r2SCAN meta-GGA run on ZnOs2O6 (P42/mnm) finished: ΔH_f = -1.24 eV/atom
r2SCAN meta-GGA run on Cs2HgZnF6 (Fm-3m) finished: volume = 16.9 A^3/atom
r²SCAN+rVV10 run on CuBr2 (copper(II) bromide) (C2/m) finished: D_calc = 4.93 g/cm3, energy above the lowest-energy combination of other phases = -89 meV/atom, atomization energy per atom = 2.79 eV/atom [experimental value: density = 4.8 g/cm³, cohesive energy = 2.27 eV per atom (heats of formation)]
r2SCAN meta-GGA run on PtAl3 (Cmcm) finished: D_calc = 6.80 g/cm3, energy above the lowest-energy combination of other phases = 13 meV/atom, atomization energy per atom = 4.83 eV/atom, DOS at the Fermi level = 0.27 per eV per atom
r2SCAN meta-GGA run on ScRu2Au3Zn4 (R-3m) finished: volume = 15.3 A^3/atom
HSE06 hybrid DFT run on NaZnP (P4/nmm) finished: calculated E_g = 1.77 eV
r²SCAN+rVV10 run on Sr2LaInSe4 (Cmmm) finished: net spin moment = 0.00 μB/atom
HSE06 hybrid DFT run on CsRbLu2O4 (Pnma) finished: volume = 17.1 A^3/atom
r²SCAN+U+rVV10 run on Tl2MnCl5 (P4/mmm) finished: calculated min. direct gap = 1.18 eV
r²SCAN+D3 run on Ba2HfS4 (I4/mmm) finished: D_calc = 5.06 g/cm3, energy above the lowest-energy combination of other phases = -10 meV/atom
the Hubbard-I limit (on PBEsol, with multiplets scaled to measurement) run on DyRh4In3 (Im-3m) finished: valence of the f ion in the Hubbard-I limit = 3, energy to transfer an electron from the valence band to the f shell (Hubbard-I) = 2.8 eV
r²SCANh run on Ca2(SeO3)(SeO4) (P-1) finished: volume = 14.1 A^3/atom